First-principles data

At the DFT (LDA) level, MnCo2B4 in Immm shows a net magnetic moment μ of 0.20 μ_B/atom.
According to DFT-HSE06, FrKMnF5 in Pmmm has a hole effective mass (harmonic mean over directions) of 2.600 m_0 and a largest atomic spin magnetic moment of 3.462 μB.
At the DFT-r2SCAN level, Al6Ru2Mo in Fmmm (+0.5% biaxial strain in the (001) plane) shows a lattice constant a of 4.507 Å, a lattice parameter b of 8.498 Å, a lattice parameter c of 13.44 Å, a calculated density of 5.937 g/cm3, a mean distance to the closest neighbouring atom of 2.580 Å and a d_min(Mo–first shell) of 2.630 Å.
According to DFT-PBEsol, GaAlHf6P in P-6 has a volume of 18.9 Å³/atom.
At the DFT (LDA) level, ordered In0.625Ga0.25Sc0.125N in P3m1 shows an electron effective mass of 0.10 m_0.
According to optB88-vdW, NiAuCuIn in P42/mmc has a density of electronic states g(E) within roughly 0.4 eV on either side of the Fermi level of 0.426 states/eV per atom.
At the DFT-PBEsol level, Sc2Ca3O6 in I4/mmm (on the lattice of Ca3Al2O6) (remark: doubtful) shows an electron effective mass of 1.20 m_0.
At the DFT-PBEsol level, ordered PdTe0.5Se0.5S in P1 (P1 order with 67% unlike pairs) shows a computed band-gap energy of 0.31 eV.
According to SevenNet-0 (machine-learned potential), Mo9ScY2 in R-3m has a min. optical phonon freq. at Γ (imag. as negative) of -50.49 cm-1.
At the HSE06+D3(BJ) level, TlOBr in Pmmn (on the lattice of TlOCl) shows a computed band-gap energy of 1.63 eV.
At the HSEsol level, Co2ZrSi2 in I4/mmm (-1.5% biaxial strain in the (100) plane) shows a computed band-gap energy of 0.00 eV.
According to DFT-HSE06, GaHgSbSe in R3m has a volume of 29.1 Å³/atom.
At the DFT-PBEsol level, YCa2SrTe4 in P2/m shows a ΔEf of -1.59 eV/atom.
According to optB88-vdW, ordered CdSe0.375Te0.625 in P3m1 (remark: doubtful: the gap is so narrow that the bands may be crossed or inverted) has a computed band-gap energy of 0.13 eV.
At the DFT-r2SCAN level, Ga4PBi3 in P-43m shows a volume of 28.6 Å³/atom.
At the MACE-MPA-0 (machine-learned potential) level, ordered CsCaP0.5As0.5 in I-4m2 shows a bulk modulus of 21 GPa.
At the DFT-PBEsol level, Ga2AgCuW4 in Pm (+1.5% biaxial strain in the (001) plane) shows a volume of 15.5 Å³/atom.
At the DFT-PBEsol level, NiPdSrSi5 in Imm2 (on the lattice of SrPdNiGa5) shows a density of electronic states g(E) within roughly 0.2 eV on either side of the Fermi level of 0.359 states/eV per atom.
According to HSEsol, SnCoCuSe4 in Imma (+3% biaxial strain in the (001) plane) has a computed Eg^dir of 0.851 eV.
At the DFT-r2SCAN level, Nb6TaZr in Amm2 shows a bulk modulus of 162 GPa.
At the DFT-r2SCAN level, high cristobalite (silicon(IV) oxide) shows a volume of 16.9 Å³/atom. Experimentally, SiO2 (Fd-3m) has a volume of 15.04 Å³/atom (diffraction).
According to PET-OMat-S (machine-learned potential), Cd3AuRh4 in P4/mmm has a ΔEf of 0.04 eV/atom.
According to SCAN+rVV10, VTi2Si2 in P4/mbm (remark: doubtful: it includes the strain energy of another functional's geometry) has a ΔEf of -0.74 eV/atom.
According to DFT-r2SCAN, ZnLu2Ge2 in Immm has a volume of 19.8 Å³/atom.
At the DFT-r2SCAN level, Y2Mg3O6 in R3m (remark: doubtful) shows a hole effective mass (harmonic mean over directions) of 4.132 m_0.
At the DFT-HSE06 level, Hg2SiSe4 in I-42m (on the lattice of Hg2SiS4) shows an elastic stiffness coefficient c33 of 57.70 GPa, an elastic stiffness coefficient c44 of 22.94 GPa, a Poisson's ratio νH in the Hill approximation of 0.369, a longitudinal sound velocity vl (polycrystalline) of 3.141 km/s, a shear sound speed (polycrystalline) of 1.431 km/s and a Debye temperature ΘD from the average sound velocity of 164.3 K.
According to ADP (force field), Nb (columbium) (-2% uniaxial strain along [001]) has a strain energy of 3.559 meV atom⁻¹ and a uniaxial stress σ (positive in tension) of -3.053 GPa.
At the DFT-r2SCAN level, Ga2PAs in Cm (+3% biaxial strain in the (010) plane, other dimensions held) shows a min. optical phonon freq. at Γ (imag. as negative) of 73.18 cm-1.
According to HSE06+D3, CrO2Cl2 in P21 (at 0.5 GPa) has a computed Eg^dir of 3.629 eV.
According to DD-RSH-CAM, ScNa3Cl6 in R-3 has a computed Eg^dir of 8.316 eV.
At the HSE06@PBE level, TaNbO5 in Pm (at 10 GPa) shows a computed Eg^dir of 5.115 eV.
At the DFT-r2SCAN level, HfGaAlMgO6 in R3 shows a bulk modulus of 199 GPa.